Calculated properties

Au2ZnSiS4 [Pmn21] | PET-OMAD-S+D3(BJ) (machine-learned potential) | atomic volume: 19.1 Å^3/atom
YLaNi4Ga2 [P-6m2] | HSE06 hybrid DFT | atomic volume: 17.2 Å^3/atom
1T-NbTe2 [P-3m1] | BEEF-vdW | atomic volume: 28.3 Å^3/atom [experimental value: NbTe2 (C2/m): volume 26.20 Å³/atom (diffraction)]
Si3C2 [Cm], ε_biax = -0.8% in the (001) plane | MEAM (force field) (remark: doubtful: it relaxed to a cell whose proportions differ from the given one's by over 8%) | atomic volume: 11.6 Å^3/atom